DFT results

* the gas-phase reaction cyclo[CH(CH2CH3)CH2CH2CH2CH2CH2] → cyclo[C(CHCH3)CH2CH2CH2CH2CH2] + H2: PBE0-D3(BJ) (remark: not checked against measurements) Δ_rH(298 K) 125.4 kJ mol⁻¹, molar reaction entropy at 298 K, 1 bar 126 J/(mol K)
* WC-type TaN: DFT (PBEsol) a-axis lattice constant 2.9241 Å, c lattice constant 2.8708 Å [experiment: a = 2.938, c = 2.883 Å (diffraction)]
* gaseous CHF2, name: difluoromethyl radical: PBE0-D3(BJ)//ωB97X-D3(BJ) adiabatic ionization energy 8.78 eV
* gas-phase reaction CH3N(CH3)CHO → CH3N(CH2)CHO + H: PBE0-D3(BJ) (remark: not checked against measurements) Δ_rH(298 K) 375.2 kJ mol⁻¹, molar reaction entropy at 298 K, 1 bar 116 J/(mol K)
* a-SiC:H (42 at.% H, Si40C44H60), reaction Si-Si + NH3 → Si-NH2 + H-Si of one molecule with one Si-Si bond, at one 2.47 Å bond selected for low transition-state energy, attacked Si coordinated by 3 C and 1 Si, leaving Si by 3 C and 1 Si, its other bonds at 101°, 110° and 119° to the breaking bond: PBE0-D3(BJ) on r2SCAN+rVV10 geometries (remark: the same calculation in r2SCAN+rVV10 missed its lab check on reaction energies; the glass is a bond-switching model) ΔE_r with respect to the isolated gas molecule and the empty glass host (exothermic if < 0) 0.06 eV
* an antiparallel bilayer of ZrSe2 with its upper layer shifted 1/6 of the cell's long diagonal from AbC CbA stacking, under a vertical pressure of 4 GPa, sites lettered from the bottom, anions in capitals, AbC AcB is at 1/3: r2SCAN+rVV10 (remark: not checked against measurements) total energy (enthalpy) minus that of the AbC AcB stacking 121.74 meV per unit cell, vdW gap d_vdW (atomic plane to atomic plane) 3.030 Å, out-of-plane potential difference (top minus bottom, in vacuum) 26.0 mV
* monoclinic HfO2 (P21/c, no. 14), interstitial Ir, total spin moment of 1 μB in the 0 charge state and 0 μB in the -1 charge state, with a metastable structure in the -1 charge state: r2SCAN meta-GGA (remark: one charge is never the lowest (negative U); this method missed its lab check) trap level E_t − E_v (1-/0) 3.13 eV, trap depth E_c − E_t (1-/0) 1.46 eV
* C (Fd-3m), Ti on C's site, in its lowest form at each charge: r2SCAN meta-GGA algebraically smallest eigenvalue of P_ij, the elastic dipole tensor, in the 0 charge state (positive if the crystal expands) 11.5 eV, second-largest principal component of the elastic dipole tensor for charge state 0 (positive if the defect expands the lattice) 42.4 eV, elastic dipole tensor, max. principal value (q = 0, > 0 for expansion) 42.4 eV
* Br* on Mo(111): RPBE//rev-vdW-DF2 (remark: the same calculation in rev-vdW-DF2 missed its lab check) adsorption energy E_ads (negative = bound) -3.54 eV, formation energy ΔE_f with respect to gaseous HBr and H2 -1.95 eV
* wurtzite AlN (P63mc), La on Al's site, neutral, averaged over directions: HSE06 (partly with r2SCAN force constants) + T-matrix and Boltzmann transport (remark: the same calculation in r2SCAN missed its lab check; from a small supercell, whose images affect the defect strongly) κ_L at 300 K with 1 × 10¹⁷ defects/cm³ 336 W/mK, κ_L at 300 K with 1 × 10¹⁸ defects/cm³ 314 W/mK, phonon thermal conductivity at 300 K and a defect density of 1 × 10¹⁹ cm⁻³ 241 W/mK, phononic thermal conductivity at 300 K with 1 × 10²⁰ defects per cubic centimeter 107 W/mK, 300 K lattice thermal conductivity at a defect density of 1E21 cm-3 27.4 W/mK
* atomic O adsorbed on α-quartz SiO2(0001) with 9.7 geminal silanols per nm², coverage 0.70 per nm², reacted: O2H (with OH from the surface, on Si): ωB97M-V//r2SCAN+rVV10 (remark: the same calculation in r2SCAN+rVV10 missed its lab check; other products may be lower) adsorption energy with surface reaction, referenced to the gas-phase molecule (exothermic negative) -1.45 eV
* InGaZnO4 with an amorphous structure, Ga atom (bonded to 4 O; 3.45 Å from the defect) at interstitial H (charge -1; as a hydroxyl; nearest metals Zn at 2.4 Å, Ga at 2.4 Å, Zn at 2.7 Å, In at 3.1 Å and In at 3.3 Å): LAK on r2SCAN geometries (remark: such values missed their lab check; a learned potential made the glass; metals trap two of the electrons, and in HSE06 such forms are almost never as stable as charge +1; includes a lasting rearrangement of the glass) ⁷¹Ga quadrupolar coupling constant C_Q -17.9 MHz